{"formula": "Ag1 In1 Sn1", "sg": "P42/mmc", "xc": "PET-MAD-S 1.6 (machine-learned potential)", "mean atomic volume [Å^3/atom]": 24.8}
{"formula": "Pb4 S1 Se2 Te1", "sg": "R3m", "xc": "HSE06", "mean atomic volume [Å^3/atom]": 29.9}
{"formula": "Hf2 N3 W1", "sg": "Immm", "xc": "HSE06", "mean atomic volume [Å^3/atom]": 11.0}
{"formula": "Li1 Rh2 Zr1", "sg": "P4/mmm", "xc": "vdW-DF-cx", "mean atomic volume [Å^3/atom]": 14.8}
{"formula": "In2O3", "sg": "C2/m", "case": "+1.5% uniaxial strain along [100]", "xc": "HSE06", "mean atomic volume [Å^3/atom]": 12.2, "experiment": "unstrained In2O3 (R-3c): volume = 12.61 Å³/atom (diffraction)"}
{"formula": "Hg3 S5 Se1 Zn3", "sg": "P3m1", "xc": "Stillinger-Weber (force field)", "mean atomic volume [Å^3/atom]": 22.9}
{"formula": "ZrC", "sg": "P6/mmm", "xc": "GGA-PBEsol", "mean atomic volume [Å^3/atom]": 13.3, "experiment": "ZrC (Fm-3m): volume = 12.98 Å³/atom (298 K, diffraction)"}
{"formula": "wurtzite germanium carbide", "xc": "r²SCAN", "mean atomic volume [Å^3/atom]": 11.9}
{"formula": "F1 Lu1 Se1", "sg": "Cmcm", "xc": "PET-MAD-S 1.6 (machine-learned potential)", "mean atomic volume [Å^3/atom]": 20.4}
{"formula": "CrMn2Ni", "sg": "P4/mmm", "case": "+0.75% uniaxial strain along [100]", "xc": "GGA-PBEsol", "remark": "doubtful", "mean atomic volume [Å^3/atom]": 11.4}
{"formula": "Al1 C1 W1 Zr1", "sg": "P-3m1", "xc": "MACE-MPA-0 (machine-learned potential)", "mean atomic volume [Å^3/atom]": 15.1}
{"formula": "Hf1 Ni2 Sc3", "sg": "Fmm2", "xc": "SevenNet-0 (machine-learned potential)", "mean atomic volume [Å^3/atom]": 18.9}
{"formula": "Al4 N5 Sc1", "sg": "I-4m2", "case": "uniaxially strained by -1.5% along [100]", "xc": "r²SCAN", "mean atomic volume [Å^3/atom]": 11.1}
{"formula": "As1 Ga3 In1 P3", "sg": "Amm2", "case": "uniaxially strained by -1% along [001]", "xc": "MS-B86bl", "mean atomic volume [Å^3/atom]": 22.5}
{"formula": "Co3 Ir1 Zr2", "sg": "R-3m", "xc": "GGA-PBEsol", "mean atomic volume [Å^3/atom]": 14.0}
{"formula": "Sc2CH2", "sg": "P-3m1", "xc": "r2SCAN+rVV10", "mean atomic volume [Å^3/atom]": 10.7}